Simulation summary

formula, symmetry, case, method, remark, result, expt.
W3MoSe8, "Imm2, No. 44", "(001) biaxial strain, ε = -1%", PBE+D3(BJ), -, longest Se bond length in the first coordination shell 2.538 Å; strain perpendicular to the (001) plane 0.267 %, -
SrSiS2F2, Pmn21, -, rev-vdW-DF2, -, "mass density 2.978 g/cc; average nearest-neighbor distance ⟨dNN⟩ 2.002 Å; cell length a 4.733 Å; cell length b 8.529 Å; unit-cell edge length c 6.018 Å; ⟨dNN⟩ (Sr site, 7-fold coordination) 2.954 Å", -
ZnHfO3, "R3c, No. 161", [11-20]–[0001] shear strain: +3%, DFT-PBEsol, -, theoretical energy gap 3.52 eV, -
WO2F2, Pmc21, -1% biaxial strain in the (100) plane, HSE06@PBE, -, theoretical energy gap 3.51 eV, -
InAl2P2As, "P3m1, No. 156", [1-100]–[11-20] shear strain: +3.38%, GW (G₀W₀@PBE), -, theoretical minimum direct energy gap 1.244 eV, -
SiGe, "Pm, No. 6", [001] axis strained uniaxially by -2%, GFN1-xTB (tight binding), -, average volume per atom 22.9 Å^3/atom, -
BeZnSeTe, "P3m1, No. 156", -, DFT-PBE, without LO-TO splitting, top zone-centre optical mode 451 cm^-1, -
FeBN2, P-6m2, -, DFT (LDA), -, electronic DOS g(EF) 0.371 states/eV per atom; ⟨vF⟩ 3.522 10⁵ m/s, -
SiO2, P212121, -1.5% biaxial strain in the (100) plane, PET-OMAD-S (machine-learned potential), -, strain energy Es 0.981 meV per atom; mean in-plane stress σ∥ (positive = tensile) -0.772 GPa, -
HfZrTi2Mo2N6, Pm, -2% biaxial strain in the (001) plane, PET-OMAD-S (machine-learned potential), -, average volume per atom 10.1 Å^3/atom, -
GaAs (gallium monoarsenide), -, "(001) biaxial strain, ε = -1.5%", DFT-PBEsol, -, lowest optical phonon frequency at Γ (imaginary shown as negative) 267.8 cm^-1, -
HfZr2TiN4, "Imma, No. 74", "ordering with Imma symmetry, 62% of pairs unlike", DFT-PBE, -, average volume per atom 11.5 Å^3/atom, -
InGaAlP3, "P3m1, No. 156", -, DFT (LDA), -, average volume per atom 21.5 Å^3/atom, -
sinoite (disilicon dinitride oxide), -, "(001) biaxial strain, ε = +3%", DFT (LDA), -, strain energy Es 24.00 meV per atom; mean in-plane stress σ∥ (positive = tensile) 10.94 GPa, -
CuVOTe, P4/nmm, -, MS2, -, DOS within ~0.2 eV of EF 0.270 states/eV per atom; spin polarisation in the vicinity of the Fermi level 68.39 %; largest on-site spin moment 1.972 μ_B, -
K2ClBr, "P4/mmm, No. 123", external pressure of 1.5 GPa, RPBE, -, hole effective mass (harmonic mean over directions) 1.636 m₀, -
AgSeVO5, "Pbcm, No. 57", -, DFT-PBEsol, -, cell length a 3.953 Å; cell length b 20.36 Å; unit-cell edge length c 5.255 Å; mass density 4.990 g/cc; average nearest-neighbor distance ⟨dNN⟩ 1.780 Å; min. V–1NN distance 1.620 Å, -
Hf2CN, "R-3m, No. 166", -, DFT-PBEsol, -, lowest optical phonon frequency at Γ (imaginary shown as negative) 126.5 cm^-1, -
Ti2TaMoCo8, "P3m1, No. 156", -, DFT-PBE, -, average volume per atom 12.4 Å^3/atom, -
InPS4, "I-4, No. 82", [001] axis strained uniaxially by +1.5%, PET-OMAD-S (machine-learned potential), -, average volume per atom 24.0 Å^3/atom, unstrained InPS4 (I-4): volume 23.87 Å³/atom (diffraction)
TaMoSTe3, P3m1, -, DFT (LDA), doubtful: it includes the strain energy of another functional's geometry, formation energy -0.38 eV atom⁻¹, -
SnSi3C4, "P-43m, No. 215", [111] axis strained uniaxially by +0.5%, DFT-PBEsol, -, cell length a 4.529 Å; mass density 4.488 g/cc; average nearest-neighbor distance ⟨dNN⟩ 1.939 Å; min. Sn–1NN distance 2.105 Å; longest Sn bond length in the first coordination shell 2.109 Å; average transverse strain -0.066 %, -
Nb3TiN4, P-6m2, "-3% biaxial strain in the (0001) plane, other dimensions held", DFT-PBE, -, average nearest-neighbor distance ⟨dNN⟩ 2.167 Å; min. Ti–1NN distance 2.141 Å; longest Ti bond length in the first coordination shell 2.141 Å, -
RbCl (rubidium chloride), "Pm-3m, No. 221", -, PET-OMat-S (machine-learned potential), -, average volume per atom 32.1 Å^3/atom, RbCl (Fm-3m): volume 35.60 Å³/atom (diffraction)
Ti3PtS8, "R-3m, No. 166", -, PET-MAD-S 1.6 (machine-learned potential), -, formation energy -1.20 eV atom⁻¹, -
anti-Ruddlesden–Popper Ba4As2O, -, "(100) biaxial strain, ε = +1.6%", PBEsol+D3, -, average volume per atom 32.5 Å^3/atom, -
Sn2CdHgTe4, "Cm, No. 8", -, PET-OMat-S (machine-learned potential), -, compression modulus 16 GPa, -
NaMgBO3, "C2/c, No. 15", [100] axis strained uniaxially by -0.5%, DFT-PBE, -, theoretical energy gap 3.63 eV, -
TaNi2, "I4/mmm, No. 139", external pressure of 5 GPa, PET-MAD-S 1.6 (machine-learned potential), -, average volume per atom 12.6 Å^3/atom, TaNi2 (I4/mmm) at ambient pressure: volume 13.11 Å³/atom (diffraction)
Ge2BiGaTe5, "P3m1, No. 156", "ordering with P3m1 symmetry, 10% of pairs unlike", rev-vdW-DF2, -, mass density 6.729 g/cc; average nearest-neighbor distance ⟨dNN⟩ 2.907 Å; cell length a 4.190 Å; unit-cell edge length c 34.47 Å, -
LuTaO4 (lutetium orthotantalate), "P-4m2, No. 115", external pressure of 15 GPa, DFT-PBE, -, average volume per atom 10.6 Å^3/atom, LuTaO4 (P2/c) at ambient pressure: volume 11.92 Å³/atom (diffraction)
MoRuSi, "F-43m, No. 216", -, DFT-PBEsol, -, single-crystal elastic constant C44 100.1 GPa; Poisson's ratio νH in the Hill approximation 0.343; polycrystalline longitudinal sound velocity 6.553 km s⁻¹; polycrystalline transverse sound velocity 3.205 km s⁻¹; ΘD (elastic) 426.4 K, -